Calculated properties

Within r²SCAN, nitrogen incorporated in place of oxygen in an amorphous In-Zn-O network (In-to-Zn ratio of 1 to 1) (E_F at the CBM, chemical potentials referenced to ½N₂ and ½O₂) (remark: a learned potential made the glass; not checked against measurements, and a related check on crystals missed; a single hole may be bound too weakly) is found to have a standard deviation over sites of the formation energy (charge 0) of 0.27 eV. Within r²SCAN, a Zn atom (bonded to 5 O at 1.99 to 2.12 Å) in amorphous In-Ga-Zn oxide (In:Ga:Zn = 3:1:2) (defect-free, quenched sample 6) (remark: such values missed their lab check; a learned potential made the glass) is found to have a quadrupole coupling C_Q of ⁶⁷Zn of 13.8 MHz and a field-gradient asymmetry η of 0.78. Within ωB97M-V//ωB97X-D3(BJ), gaseous CHFCHCF2 (remark: not checked against measurements) is found to have an adiabatic ionization energy of 7.51 eV. the gas-phase reaction Mo(NMe2)4 → Mo(NMe2)3 + NMe2 was studied in ωB97M-V//PBE0-D3(BJ) (remark: not checked against measurements), where its bond dissociation enthalpy at 298 K equals 292.1 kJ/mol, its Gibbs energy of reaction at 298 K and 1 bar equals 227 kJ/mol, its Gibbs energy of reaction at 500 K and 1 bar equals 183 kJ/mol and its Gibbs energy of reaction at 700 K and 1 bar equals 140 kJ/mol. Within RPBE//rev-vdW-DF2, Rh(MeCp) adsorbed on Rh(111) (remark: the same calculation in rev-vdW-DF2 missed its lab check) is found to have a formation energy (against Rh(s), CH4(g) and H2(g)) of 6.88 eV. Within LDA, polar o-ZrO₂ with 6.25% of the cations replaced by Ti ((111) film, -3% biaxial strain, Zr₃₀Ti₂O₆₄ SQS cell, homogeneous polarization switching via the tetragonal phase) (remark: the same calculation in r2SCAN+rVV10 missed its lab check; real films switch at far lower fields) is found to have an intrinsic coercive field from the path's steepest slope (forward) of 8.0 MV/cm and an intrinsic coercive field from the path's steepest slope (backward) of 11.1 MV/cm. Within HSE06, substitutional Cr on the Si site in quartz (SiO₂) (P3₂21, #154) (charge -2, spin 2, about C2 symmetry, nucleus: Si with 4 O at 1.55 to 1.65 Å, 3.12 Å from the atom with the most spin, mean of 2 alike) (remark: the isotropic part lacks core polarization) is found to have an isotropic ²⁹Si hyperfine coupling a of -3.61 MHz and an axial ²⁹Si hyperfine coupling b (A∥ = a + 2b) of -0.55 MHz. Substitutional Ru on the Sc site in ScAl₇N₈ (Cm, #8) (atomically ordered alloy) was studied in r2SCAN with HSE06 band edges (remark: less sure for a partly filled d or f shell; an unsure finite-size correction; the host's gap may be too narrow), where its transition level above valence band (+3/+2) equals 0.60 eV and its transition level below conduction band (+3/+2) equals 4.74 eV. the NH₃(ads) layer on ScSi(010) (Sc/Si-term., c < a < b) (slab cell with a surface area of 1.16 nm²) was studied in rev-vdW-DF2, where its work function (0.9 per nm²) equals 2.50 eV, its mean Bader charge per adsorbate (0.9 per nm²) equals -0.02 e, its work function (3.4 per nm²) equals 2.31 eV and its mean Bader charge per adsorbate (3.4 per nm²) equals -0.12 e. Mo₃Si(210) (Pm-3n, #223) (outer planes as cut: Mo/Mo4Si/Mo/Si at depths of 0.0/0.5/1.1/1.6 Å) was studied in RPBE//rev-vdW-DF2 (remark: not checked against measurements), where its work function equals 4.2 eV. Within PBEsol, the band of the in-plane vibration of H bonded to three Ru (the lower in wavenumber of 2 such; 26 modes per cell) on Ru(0001), with a full layer of H in fcc hollows (1.0 nm² per periodic cell) (remark: not checked against measurements) is found to have an infrared intensity (per cell, field normal to the surface) of 0.0 km/mol. the gas-phase ion-pair formation e⁻ + B(vinyl)Cl2 → BCl2⁺ + C2H3⁻ + e⁻ was studied in ωB97M-V//ωB97X-D3(BJ) (remark: not checked against measurements), where its thermochemical threshold energy at 0 K equals 11.56 eV. The reaction H* + H* → H2(g) (recombinative desorption) with one atom from each of two neighbouring top atoms that aren't dimerised (SiH-H and SiH-H) on H-covered Ge(001)-2×1, with its top layer of Si (in-plane supercell area 2.56 nm²) was studied in r2SCAN+rVV10 (remark: this method missed its lab check on barriers; a lower path may exist), where its activation barrier equals 2.70 eV and its reverse barrier (from the adsorbed products) equals 2.45 eV. thermal ALD of TaSi₂ on Si-terminated TaSi₂(10-12) using Ta(CH₃)₃Cl₂ and then SiH₃CH₃ (doses: 10 Pa for 2 s then 100 Pa for 10 s, with 5 s purges) was studied in a mean-field microkinetic model on RPBE//rev-vdW-DF2 (worse than guessing on published processes) (remark: this model missed its lab check; the model has no sink for the precursor's carbon, so any that stays limits growth; saturation is unsure, as dense layers rebuild the surface; no growth of TaSi2, with solid TaC favoured; that may be false, as this functional puts deposition too far uphill), where its net Si growth per cycle (100 °C) equals 0.00 atoms/nm² and its net Ta growth per cycle (100 °C) equals 0.00 atoms/nm². Within ωB97M-V without VV10//ωB97X-D3(BJ), gaseous InCp (name: (cyclopentadienyl)indium) is found to have a dipole moment of 0.88 D. Within ωB97M-V//ωB97X-D3(BJ), the gas-phase dissociation NbEtCl4⁻ → NbCl4⁻ + C2H5 (remark: not checked against measurements) is found to have a dissociation energy at 0 K of 1.67 eV. the rupture of the Si–N linkage upon OH⁻ attack on Si(NHSiH₃)₂(NH₂)–NH₂ (a molecular model of silicon nitride) in aqueous media (3 additional explicit H₂O, etchant at 1 mol L⁻¹, associative reaction path) was studied in ωB97M-V/C-PCM//B3LYP-D4 (remark: this method missed its lab check; in ωB97M-V/SMD it lies below a neighboring minimum, so is no barrier from that side), where its Gibbs energy of the second transition state relative to the separated reactants (H transfer, 25 °C) equals 41.5 kJ/mol and its Gibbs energy of the third transition state relative to the separated reactants (Si-N breaks, 25 °C) equals 14.1 kJ/mol. gamma-ZrH (P4₂/mmc, #131) was studied in rev-vdW-DF2, where its volume equals 13 Å³/atom. In the lab, it shows a volume of 13.01 Å³/atom (diffraction). Within PBEsol (partly with r2SCAN force constants) + T-matrix and Boltzmann transport, substitutional Y on the Ga site in zinc-blende GaAs (charge state 0, 1×10²⁰ defects per cm³) (remark: the same calculation in r2SCAN missed its lab check; from a small supercell, whose images affect the defect strongly) is found to have a mean phonon-defect scattering rate from the force-constant change alone (0.5 THz) of 0.26 ns⁻¹, a mean phonon-defect scattering rate from the force-constant change alone (1 THz) of 10 ns⁻¹, a mean phonon-defect scattering rate from the force-constant change alone (1.5 THz) of 140 ns⁻¹, a mean phonon-defect scattering rate from the force-constant change alone (2 THz) of 88 ns⁻¹, a mean phonon-defect scattering rate from the force-constant change alone (3 THz) of 46 ns⁻¹ and a mean phonon-defect scattering rate from the force-constant change alone (4 THz) of 4.9 ns⁻¹. Within r²SCAN, substitutional Mn on the Hf site in monoclinic HfO₂ (P2₁/c, #14) is found to have a unpaired electrons (charge +1) of 2, a unpaired electrons (charge 0) of 3, a unpaired electrons (charge -1) of 4, a unpaired electrons (charge -2) of 5, a local moment on the Mn atom (charge +1, in its PAW sphere) of 2.94 μB and a local moment on the Mn atom (charge 0, in its PAW sphere) of 2.94 μB. the gas-phase reaction YCp2(vinyl) → YCp2 + vinyl was studied in a collision-limit estimate on CCSD(T)//PBE0-D3(BJ) (remark: not checked against measurements; the program warned about an electronic state), where its log10 of an upper bound on the high-pressure rate constant in s⁻¹ (200 °C) equals -19.2, its log10 of an upper bound on the high-pressure rate constant in s⁻¹ (300 °C) equals -12.5 and its log10 of an upper bound on the high-pressure rate constant in s⁻¹ (400 °C) equals -7.9. Within r²SCAN, wurtzite GaN with 8.33% B on the cation sublattice ((0001) film, ε_xx = ε_yy = +3%, single SQS cell (Ga₄₄B₄N₄₈)) (remark: the same calculation in HSE06 missed its lab check) is found to have a calculated band gap (counting any defect levels) of 2.2 eV. Within PBEsol on rescaled r2SCAN geometries, a free-standing 0.61 nm diameter [110] nanowire of NbAs (I4₁md, #109) (Nb₄As₄ per period, 8 atoms in total) (remark: this method missed its lab check on elements' work functions; partly reconstructed from the ideal cut) is found to have a work function of 4.33 eV. the gas-phase dissociative electron attachment e⁻ + IrMe(CO) → Ir(CO) + CH3⁻ was studied in B2GP-PLYP-D3(BJ)//ωB97X-D3(BJ) (remark: not checked against measurements), where its thermochemical threshold energy at 0 K equals 2.47 eV. Within DD-PBE0 on HSE06 geometries, a defect pair of an interstitial C atom and an interstitial O atom in Si-I (charge +1, spin 1/2, about Cs symmetry, nucleus: Si with 4 Si at 2.32 to 2.36 Å, 3.42 Å from the atom with the most spin, mean of 2 alike) (remark: sensitive to the k-mesh; rough, as it's sensitive to the k-mesh; the isotropic part lacks core polarization) is found to have an isotropic ²⁹Si hyperfine coupling a of -23.1 MHz and an axial ²⁹Si hyperfine coupling b (A∥ = a + 2b) of -5.46 MHz. A vacant In site in c-In₂O₃ (charge +2, spin 3/2, on the In site with 6 O at a mean 2.19 Å, about C2 symmetry, nucleus: O with 1 O at 1.31 Å and 1 In at 2.47 Å, 3.51 Å from the atom with the most spin, mean of 2 alike) was studied in PBEsol on HSE06 geometries (remark: a lower, rearranged state exists; the state is in doubt; the ground state is unsure; not a gapped ground state in this method), where its isotropic ¹⁷O hyperfine coupling a equals -8.14 MHz, its axial ¹⁷O hyperfine coupling b (A∥ = a + 2b) equals -23.1 MHz and its net spin on the atom (in its Voronoi cell) equals 0.508 electrons. Within PBE0-D3(BJ)//ωB97X-D3(BJ), the gas-phase dissociative ionization e⁻ + Zn(O2CH) → Zn⁺ + O2CH + 2 e⁻ (remark: not checked against measurements) is found to have a thermochemical threshold energy at 0 K of 11.39 eV. A C atom (bonded to 3 H and Si; one of 3 alike) of intact adsorbed SiMe3Cl on bare TiN(100) (coverage 0.86 per nm²) was studied in r2SCAN+rVV10 (remark: at best metastable, as a reacted form is lower), where its shortest bond length C-H equals 1.09 Å, its longest bond length C-H equals 1.10 Å, its bond length C-Si equals 1.86 Å and its height above the adsorbate-free surface's top heavy atom equals 2.9 Å. Within CCSD(T)//ωB97X-D3(BJ), the gas-phase dissociation Si(NMe2)2 → Si(NMe2) + NMe2 (remark: not checked against measurements) is found to have a bond dissociation energy at 0 K of 3.59 eV. the (20-23)[1-210] symmetric tilt grain boundary in AlB2-type TiB2 was studied in PBEsol (remark: not checked against measurements; the cut leaves faces that lie above the crystal's plain ones), where its work of separation equals 5.45 J/m². Within ωB97X-D3(BJ), gaseous GaH2Br⁺ (doublet, cation of: bromodihydridogallium) is found to have a zero-point energy of 0.377 eV. Within r2SCAN ΔSCF, a Ga atom (with a share of the trapped electrons; neighbours O at 1.88, 1.90 and 1.94 Å; nearest metal Ga at 2.52 Å; 1.66 Å from the defect) at an O vacancy (charge 0; the missing O was bonded to 3 Ga; nearest metals Ga at 1.5 Å, Ga at 1.7 Å, Ga at 2.6 Å, Ga at 3.4 Å and Zn at 3.4 Å) in amorphous In-Ga-Zn-O (In:Ga:Zn = 1:2:1) (remark: not checked against measurements; a learned potential made the glass) is found to have a core-level Ga 2p binding-energy shift (relative to its element's mean in the defect-free film) of -0.22 eV.